When AgCuHgGeSe4 in I-4, No. 82 ((100) plane strained biaxially by -0.5%) is calculated with HISS, the computed smallest valence-to-conduction band gap at the same k-point is 0.923 eV, the ΔE vs. the undeformed cell is 0.301 meV per atom and the mean in-plane normal stress in the tension-positive convention is -0.368 GPa.
When CaTl2I4 in C2/m is calculated with DFT (PBEsol) (remark: doubtful: the cell's symmetry or starting geometry may have kept it from a lower structure), the computed smallest valence-to-conduction band gap at the same k-point is 2.683 eV.
We ran r²SCAN0 on ZnIn2SnO6 in R3, No. 146 (-2.4% uniaxial strain parallel to [0001]) and found that its computed smallest valence-to-conduction band gap at the same k-point is 4.163 eV.
When Mg3ZnO4 in P-6m2 (-0.75% biaxial strain in the (0001) plane) is calculated with DFT (PBEsol), the computed smallest valence-to-conduction band gap at the same k-point is 2.695 eV.
We ran LDA (VWN) on YSc2AlN4 in Cmmm (remark: doubtful: the gap is so narrow that the bands may be crossed or inverted) and found that its computed smallest valence-to-conduction band gap at the same k-point is 0.140 eV.
When VMnAl2 in F-43m, No. 216 is calculated with HISS, the computed smallest valence-to-conduction band gap at the same k-point is 0.630 eV.
When B2CSe in I-42d (on the lattice of B2CS) is calculated with sX-LDA, the computed smallest valence-to-conduction band gap at the same k-point is 1.226 eV.
We ran BEEF-vdW on Ca3SiO in Imma and found that its computed smallest valence-to-conduction band gap at the same k-point is 0.271 eV. When it is measured, the band gap is 0.87 eV (powder, diffuse reflectance).
We ran HSE06 hybrid DFT on Ca3GeO in Imma (+2.25% biaxial strain in the (001) plane) and found that its computed smallest valence-to-conduction band gap at the same k-point is 0.589 eV, its ΔE vs. the undeformed cell is 9.162 meV per atom and its mean in-plane normal stress in the tension-positive convention is 2.979 GPa. As measured, Ca3GeO (Imma) has an optical gap of 0.8 eV (from a Tauc plot for a direct gap, at room temperature, by diffuse reflectance, on a pressed powder).
We ran HSE06 hybrid DFT on MgCdHg3S5 in R3m, No. 160 (-4.5% biaxial strain parallel to (10-10), zero out-of-plane strain) and found that its computed smallest valence-to-conduction band gap at the same k-point is 1.235 eV.
When Al5P4Sb in Cm, No. 8 (lattice fixed to that of Ga5P4Sb) is calculated with HSE06 hybrid DFT, the computed smallest valence-to-conduction band gap at the same k-point is 1.399 eV.
We ran DFT-LDA on KRbH2F4 in I422, No. 97 (P = 2 GPa) and found that its computed smallest valence-to-conduction band gap at the same k-point is 7.229 eV.
We ran HSE12 on RbKCd2Sb2 in P-3m1 and found that its computed smallest valence-to-conduction band gap at the same k-point is 0.970 eV.
When cubic boron nitride (under +0.75% shear between [110] and [001]) is calculated with sX-LDA, the computed smallest valence-to-conduction band gap at the same k-point is 10.47 eV. When BN (hexagonal (h-BN), P63/mmc) is measured, the smallest direct gap is 6.45 eV (film, doped, 300 K, photocurrent excitation spectroscopy).
When Ba2SrIn2AsP3 in Cm, No. 8 is calculated with HSE06 hybrid DFT, the computed smallest valence-to-conduction band gap at the same k-point is 0.919 eV.
We ran PBE0 on CdZn2S3 in I-4m2, No. 119 ((001) plane strained biaxially by +1.5%) and found that its computed smallest valence-to-conduction band gap at the same k-point is 3.436 eV.
When MgNbVO2F8 in Cm, No. 8 is calculated with rVV10, the computed smallest valence-to-conduction band gap at the same k-point is 2.594 eV.
When CaClI in C2/m, No. 12 (P = 1 GPa) is calculated with HSE06+D3, the computed smallest valence-to-conduction band gap at the same k-point is 5.279 eV.
We ran HSE06 hybrid DFT on K3HCl2 in P-3m1, No. 164 (+1.5% strain along the [11-20] axis, no transverse cell relaxation) and found that its computed smallest valence-to-conduction band gap at the same k-point is 5.237 eV.
We ran revM06 on cesium lead bromide in I4/mcm, No. 140 (+1.6% biaxial strain parallel to (110), zero out-of-plane strain) and found that its computed smallest valence-to-conduction band gap at the same k-point is 4.173 eV.
When Rb3AuBr2 in Immm, No. 71 (lattice fixed to that of Rb3AuI2) is calculated with DFT (PBEsol), the computed smallest valence-to-conduction band gap at the same k-point is 3.428 eV.
When Si2ZrTiO8 in Cmm2 is calculated with HSE06 hybrid DFT, the computed smallest valence-to-conduction band gap at the same k-point is 3.672 eV.
We ran DFT (PBEsol) on zirconium germanate in I-4m2, No. 119 and found that its computed smallest valence-to-conduction band gap at the same k-point is 3.400 eV.
When chalcostibite copper antimony disulfide in Pnma, No. 62 is calculated with DFT (PBEsol), the computed smallest valence-to-conduction band gap at the same k-point is 0.908 eV. When it is measured, the smallest direct gap is 1.6 eV (300 K, optical absorption).
When I8BrCl3 in P1, No. 1 ((100) plane strained biaxially by -2.25%) is calculated with DD-r²SCANH, the computed smallest valence-to-conduction band gap at the same k-point is 2.651 eV.
We ran r²SCANh on LiZnAsO4 in I-4 and found that its computed smallest valence-to-conduction band gap at the same k-point is 5.053 eV.
We ran TM on Cu6SnWSe4S4 in Imm2, No. 44 and found that its computed smallest valence-to-conduction band gap at the same k-point is 0.475 eV.
When zinc-blende aluminum arsenide in F-43m, No. 216 (+2% biaxial strain parallel to (111), zero out-of-plane strain) is calculated with HSE06 hybrid DFT, the computed smallest valence-to-conduction band gap at the same k-point is 2.427 eV. When unstrained AlAs (F-43m) is measured, the smallest direct gap is 3.0 eV (298 K).
We ran HISS on InGa3As2P2 in Amm2, No. 38 and found that its computed smallest valence-to-conduction band gap at the same k-point is 1.625 eV.
We ran DFT-LDA on wurtzite cadmium telluride (under +4.5% shear between [11-20] and [1-100]) and found that its computed smallest valence-to-conduction band gap at the same k-point is 0.649 eV. In the lab, CdTe (P63mc) shows a band gap of 1.47 eV (film, UV-Vis absorption).
When Rb2PdH6 in Fm-3m, No. 225 (-1.6% uniaxial strain parallel to [110]) is calculated with HSE06 hybrid DFT, the computed smallest valence-to-conduction band gap at the same k-point is 4.460 eV.
We ran HISS on delafossite copper gallium oxide in R-3m, No. 166 and found that its computed smallest valence-to-conduction band gap at the same k-point is 4.646 eV. When CuGaO2 (Pna21) is measured, the band gap is 1.47 eV (powder, diffuse reflectance absorption edge).